Simulation summary

GGA-PBEsol gives neutral Ir_Te (site 2 of 2) in triclinic Ir3Te4Se4 in P-1, No. 2 (simulation box of 33 atoms) a mean outward shift of the defect site's first shell of neighbours of -0.123 Å and a largest shift of a host atom of 0.336 Å.

SevenNet-0 (machine-learned potential) gives neutral V_W in hexagonal ordered W0.5Mo0.5N in P63/mmc, No. 194 (biaxially strained by +0.75% in the (0001) plane (ordered-cell indices), supercell of 32 atoms, chemical potentials of the pure elements) a defect formation energy of 0.66 eV.

GGA-PBE predicts that the (11-20) facet of rhombohedral ordered InP0.5Sb0.5 in R3m, No. 160 (t_film = 4.4 Å) has a calculated band gap of 1.56 eV.

r²SCAN gives O_F in matlockite-type SrFCl (25% O-doped) a lattice constant a of 4.202 Å, a lattice constant c of 6.829 Å, a mean distance from the doped site to its 4 nearest neighbours of 2.520 Å and a change in volume per atom of 1.372 %.

GGA-PBE predicts that the (001) facet of orthorhombic zirconium tantalum carbide (ZrTa2C3) in Immm, No. 71 (t_film = 19.3 Å) has a surface energy of 3.66 J/m².

GGA-PBEsol gives Na_Hf (site 2 of 2) in monoclinic hafnium niobium nitride (Hf3NbN4) in C2/m, No. 12 (16.7% Na-doped) a lattice constant a of 10.43 Å, a lattice constant b of 3.157 Å, a lattice constant c of 5.503 Å, a mean distance from the doped site to its 6 nearest neighbours of 2.307 Å and a change in volume per atom of 0.107 %.

Experimentally, CdSe (P63mc) has a volume of 28.05 Å³/atom (diffraction). GGA-PBE gives sphalerite-type CdSe a volume of 29.9 Å³ per atom.

LDA predicts that CdGeN2 in R3m has a density of states within about 0.2 eV of the Fermi level of 0.133 states/eV per atom.